First-principles data

When LaRh2As2 (#129) (+1.5% biaxial strain in the (001) plane, other dimensions held) is calculated with LAK, the near-Fermi-level density of states (DOS, window half-width ≈ 0.2 eV) is 0.679 states/eV per atom.
We ran DFT-PBEsol on RuCoPd2Si8 (#99) and found that its near-Fermi-level density of states (DOS, window half-width ≈ 0.4 eV) is 0.296 states/eV per atom.
When Ga2PBr (#187) is calculated with rev-vdW-DF2, the direction-averaged hole mass m_h (harmonic mean) is 0.826 mₑ.
We ran DFT-PBEsol on ThSi2 (#139) and found that its average volume per atom is 19.8 Å³/atom. In experiments on ThSi2 (P6/mmm), the volume is 19.35 Å³/atom (diffraction).
When SiO2 (P3121) is calculated with DFT (LDA), the average volume per atom is 12.3 Å³/atom. Experiment gives it a volume of 12.55 Å³/atom (diffraction).
When InGa3Al2N6 (#115) is calculated with DFT-r2SCAN (remark: doubtful), the direction-averaged hole mass m_h (harmonic mean) is 0.546 mₑ.
When ScAlIn2O6 (#146) (-3% uniaxial strain along [0001]) is calculated with DFT-PBEsol, the strain energy is 6.467 meV atom⁻¹ and the uniaxial stress (tension positive) is -5.898 GPa.
We ran AM05 on GaAl2B3N6 (#156) and found that its calculated E_g^dir is 3.732 eV.
We ran PBE+U on V2MnCoAs2 (#160) (-4.5% biaxial strain in the (11-20) plane) and found that its strain energy is 64.32 meV atom⁻¹ and its half-trace of the in-plane stress tensor (compression negative) is -17.53 GPa.
When ScBP2 (P-3m1) is calculated with revTPSS, the near-Fermi-level density of states (DOS, window half-width ≈ 0.2 eV) is 0.452 states/eV per atom.
We ran DFT-PBE on Li2PdO2 (Immm) (+3% biaxial strain in the (100) plane, other dimensions held) and found that its total (electronic + ionic) dielectric constant is 12.9.
We ran MACE-MPA-0 (machine-learned potential) on ordered Cd0.5Zn0.5O (#156) (+1.5% biaxial strain in the (0001) plane) and found that its strain energy is 2.857 meV atom⁻¹ and its half-trace of the in-plane stress tensor (compression negative) is 2.056 GPa.
When Pd3Ni3GeSi2 (#174) is calculated with SevenNet-l3i5 (machine-learned potential), the compression modulus is 178 GPa.
We ran DFT-PBEsol on wurtzite GeC (P63mc) (started as wurtzite) and found that its average volume per atom is 11.9 Å³/atom.
When ordered AlSe0.5S0.5 (#187) is calculated with PBE+D3(BJ), the c13 is 9.58 GPa, the c33 is 36.53 GPa and the c44 is 9.23 GPa.
We ran DFT-PBE on a sheet of SnS2 (+1.5% biaxial strain in its plane) and found that its mean nearest-neighbor separation is 2.613 Å, its thickness between the outermost atoms is 2.920 Å, its shortest Sn–neighbor distance in the first coordination shell is 2.613 Å and its maximum first-shell bond length around tin is 2.613 Å.